Simulation summary

| formula | symmetry | system | method | remark | average electron effective mass [m0] | experimental value |
|---|---|---|---|---|---|---|
| ZrSiC2 | P3m1, #156 | +2.4% uniaxial strain along [11-20], other dimensions held | DFT (r2SCAN) | doubtful | 0.30 | - |
| GaAl2P2Sb | I-4m2, #119 | on the lattice of GaAl2P2As | WC | - | 0.31 | - |
| cubic BAs | F-43m | -1.6% biaxial strain in the (111) plane | BLYP | - | 0.32 | - |
| calcium oxide | - | at 16 GPa | DFT-LDA | - | 0.49 | CaO (phase not stated) at ambient pressure: electron mass 0.5 m_e (700 K, Hall mobility) |
| wurtzite ZnO | P63mc | - | PBEsol+U | - | 0.17 | electron mass 0.24 mₑ |
| Ga2ScN3 | I-4m2, #119 | - | DFT-LDA | - | 0.26 | - |
| 3C-SiC | F-43m | -1% uniaxial strain along [001] | DFT (PBEsol) | doubtful: the result may have an error that comes from the set-up or the analysis | 0.29 | unstrained SiC (zincblende, F-43m): electron mass 0.31 m_e |
| B2AlP2Sb | P3m1 | - | DFT (PBEsol) | doubtful: the gap is so narrow that the bands may be inverted | 0.36 | - |
| rock-salt cesium fluoride | - | - | TASK | - | 0.59 | - |
| cubic barium stannate | - | - | PW91 | - | 0.16 | BaSnO3 (cubic perovskite, Pm-3m): electron mass 0.36 m_e (film, 7.6e+20 carriers per cm³, degenerate n-type) |
| beryllium telluride | F-43m, #216 | - | PBE+SOC | - | 0.36 | - |
| cadmium telluride | - | -1% biaxial strain in the (110) plane | r²SCAN+D4 | - | 0.09 | unstrained CdTe (F-43m): electron mass 0.11 m_e (density-of-states) |
| GeSiC2 | R3m, #160 | +2.4% biaxial strain in the (0001) plane, other dimensions held | DFT (PBE) | - | 0.34 | - |
| indium phosphide | - | - | DFT (PBE) | - | 0.04 | electron mass 0.08 m_e (300 K) |
| O3-NaRhO2 | R-3m, #166 | -4.5% biaxial strain in the (0001) plane, other dimensions held | WC | - | 0.76 | - |
| sodium oxide | Fm-3m, #225 | at 15 GPa | WC | - | 0.36 | - |